formula, space group, case, functional, remark, atomic volume [Å³ per atom], experiment
ZnIn4P4Se, R3m, -, DFT (LDA), -, 24.4, -
ordered Ba0.5Ca0.5As, "P-6m2, No. 187", -, DFT (LDA), -, 29.6, -
Mg2CdZnTe2Se2, Pmm2, -, vdW-DF3-opt1, -, 28.9, -
NiCu4, I4/m, -, r²SCAN+rVV10, -, 11.0, -
Co4GdMn, "F-43m, No. 216", -, OFR2, not the ground state, 13.5, -
P4Ta, "C2/c, No. 15", -, PET-MAD-S 1.6 (machine-learned potential), -, 17.2, -
PtRh, R-3m, -, hybrid DFT (HSE06), -, 14.3, -
delta-Pd2Al3, P-3m1, -, DFT-PBEsol, -, 15.8, -
As2Ga4InN2Sb, "Cm, No. 8", -, PET-OMAD-S (machine-learned potential), -, 19.3, -
GeSSe, "Cc, No. 9", -, mBEEF, -, 27.1, -
ordered Sn0.4375Ge0.375Si0.1875, "Pm, No. 6", -, DFT (LDA), -, 25.8, -
KGaGeSe3S, P1, -, hybrid DFT (HSE06), -, 29.4, -
Al3GaP3Sb, "Amm2, No. 38", -, DFT (r2SCAN), -, 22.5, -
NaY2AgSe4, P2/m, at 2 GPa, DFT-PBEsol, -, 23.0, -
ordered Hf2.5Zr0.5As4, "I-4, No. 82", -, PET-OMAD-S (machine-learned potential), -, 18.7, -
CoP4Ru3Y2, "C222, No. 21", +1% isotropic strain within the (001) plane, PET-OMat-S (machine-learned potential), -, 15.5, -
BeHg2Se5Zn2, "I-4m2, No. 119", -, r²SCAN+rVV10, -, 23.6, -
AgLu3O6, "P2/m, No. 10", -, DFT-PBEsol, -, 12.7, -
Au6InPd, "I4/mmm, No. 139", -, DFT-PBEsol, -, 17.0, -
CuO3Sr2, "Immm, No. 71", +1% isotropic strain within the (010) plane, rMS-RPBEl, -, 15.3, unstrained CuO3Sr2 (Immm): volume = 14.54 Å³/atom (diffraction)
C4Si2TiW, "P3m1, No. 156", -, PET-OMAD-S (machine-learned potential), -, 11.5, -
CdTe, -, -, DFT-PBEsol, -, 34.4, volume = 34.01 Å³/atom (diffraction)
Sb3Se2, R-3m, -1.2% biaxial strain in the (0001) plane, DFT (LDA), -, 26.4, -
AgAl2LiSe3Te, "P1, No. 1", -, vdW-DF-cx, -, 25.6, -
BeHg3S4, "I-42m, No. 121", +0.5% isotropic strain within the (001) plane, HISS, -, 22.0, -
RbMg2BO3Br2, R32, -, DFT (LDA), -, 23.2, -
Hf2MoAu, P4/mmm, -, vdW-DF3-opt2, -, 18.4, -
2H-SnS2, P-3m1, -1.6% biaxial strain in the (10-10) plane, r²SCAN+rVV10, -, 22.5, -
CoGa3Ni2Zr3, "P-62m, No. 189", -, DFT (r2SCAN), -, 15.5, -
Be2P2Sr, "I4/mmm, No. 139", -, DFT-PBEsol, -, 16.4, -
Cu2In2SbSn, "P-4m2, No. 115", -, rVV10, -, 23.4, -
AlBaGaSe4, "P4/nbm, No. 125", -0.75% isotropic strain within the (001) plane, rev-vdW-DF2, -, 29.2, -